Calculated properties

r²SCAN+rVV10 gives WMo3TeS4Se3 (space group Pm) a volume of 20 Å³/atom. PET-MAD-S 1.6 (machine-learned potential) gives Sn3Si5C4 (space group Pm, No. 6) a volume of 16 Å³/atom. r²SCAN predicts that IrCoGeSi (space group P2_1, No. 4) has a volume of 13 Å³/atom. LDA predicts that HgTe (space group F-43m) (remark: doubtful) has a volume of 33 Å³/atom. As measured, it has a volume of 33.70 Å³/atom (diffraction).